Compound; Symmetry; System; Method; Remark; Calculated smallest direct gap [eV]; experiment
2H-tungsten ditelluride; -; -; HSE06@PBE; -; 1.533; -
SiO2 (silica); I-4; -; DFT-PBEsol; -; 5.669; SiO2 (P42/mnm): optical gap = 8.75 eV (single crystal, 290 K, optical absorption threshold)
monoclinic copper germanium sulfide; -; (010) surface plane, 16.7 Å film; hybrid DFT (HSE06); -; 1.406; bulk Cu2GeS3 (Cc): band gap = 1.59 eV (exciton photoluminescence)
BaCl2; -; (10-10) film, about 14 Å thick, with F for the outermost Cl; HSE06@PBE; -; 6.234; -
Al2BAs3; P3m1; (11-20) surface plane, 7.7 Å film; DFT-PBEsol; -; 0.909; -
Cd2ZnTe3; Cmc21; -; HSE06@PBE; -; 1.641; -
InP (indium phosphide); -; (110) surface slab, about 8 Å thick; PBE0@PBE; -; 2.648; -
rhombohedral antimony triiodide; R-3; two-dimensional structure, 2 layers; r²SCAN+D3(BJ); -; 2.400; bulk SbI3 (R-3): band gap = 2.3 eV
akimotoite (MgSiO3); R-3; (0001) surface, 9.1 Å film; DFT (r2SCAN); -; 4.708; bulk MgSiO3 (enstatite, Pbca): band gap = 8.8 eV (300 K, normal-incidence specular reflectance)
CdS (cadmium sulfide); -; (110) surface slab, about 10 Å thick; HSE06@PBE; -; 2.493; -
GaAlB2N4; P3m1; -; DFT-PBE; -; 3.651; -
CuPt-ordered InGaSb2; R3m; (11-20) surface, 8.9 Å film; DFT (LDA); -; 0.852; bulk Ga0.5In0.5Sb (alloy, F-43m): band gap = 0.34 eV
ZrPtS2Se2; Pm; -; PBE+D3(BJ); doubtful: the gap is so narrow that the bands may be crossed or inverted; 0.561; -
PbBr2 (lead bromide); P63mc; -; HSE03; -; 3.133; PbBr2 (Pnma): band gap = 4.23 eV (from exciton spectrum)
Mg2Be4P3N; Cm; (010) surface plane, 3.5 Å film; HSE06@PBE; -; 3.258; -
ordered Mg0.5Zn0.5O; R3m; (11-20) surface plane, 8.2 Å film; DFT-PBEsol; -; 2.067; Mg0.5Zn0.5O (alloy, P63mc): band gap = 4.5 eV (film)
MgIn2HfO6; P-3m1; -; HSE06@PBE; -; 2.981; -
AlN (aluminum nitride); Fm-3m; (001) surface plane, 10.1 Å film; DFT (r2SCAN); -; 3.837; AlN (F-43m): smallest direct gap = 5.93 eV (film, spectroscopic ellipsometry)
TlSe; I4/mcm; (101) surface, 10.3 Å film; HSE03; doubtful: the cells may differ in a second way, such as a distortion that only some of them made, so their differences needn't come from the stated change; 1.210; bulk TlSe (I4/mcm): smallest direct gap = 0.99 eV (in the basal plane, polarised optical measurement)
ordered Mg0.25Cd0.5Zn0.25S; P3m1; -; HSE06@PBE; -; 2.549; -
Li4OI2; I4/mmm; two-dimensional structure, 3 layers; HSE06@PBE; -; 5.665; -
GeSc2S4; I-4m2; -; DFT (r2SCAN); -; 1.317; -
ordered GaAs0.4Sb0.6; R3m; (11-20) surface plane, 6.3 Å film; DFT-PBE; doubtful: the gap is so narrow that the bands may be crossed or inverted; 0.343; -
SC16 GaAs; Pa-3; (110) surface, 12.2 Å film; hybrid DFT (HSE06); -; 0.762; bulk GaAs (zincblende, F-43m): band gap = 1.42 eV (300 K, spectroscopic ellipsometry)
β-PbO; Pbcm; -; PBE+D3(BJ); -; 2.280; PbO (P4/nmm): smallest direct gap = 2.84 eV (300 K, optical absorption)
ferroelectric LiTaO3; R3c; (11-20) surface, 10.3 Å film; DFT-PBE; -; 3.493; bulk LiTaO3 (R3c): smallest direct gap = 4.9 eV (298 K)
Si3CGe2; I-4m2; (100) surface plane, 5.5 Å film, hydrogen-capped; DFT-PBEsol; -; 0.462; -
ordered In0.4Ga0.4Al0.2P; Imm2; -; DFT-PBEsol; -; 1.204; -
4H-silicon carbide; -; -; PBE0@PBE; -; 5.067; SiC (3C, F-43m): smallest direct gap = 6.0 eV (298 K)
chalcopyrite copper indium sulfide; -; (110) surface plane, 7.9 Å film; DFT-PBEsol; -; 0.648; bulk CuInS2 (chalcopyrite, I-42d): band gap = 1.53 eV
Ga3As2Sb; C2; -; HSE06@PBE; -; 0.907; -
ordered GaSe0.5S0.5; R3m; two-dimensional structure, 1 layer; HSE06@PBE; -; 3.195; -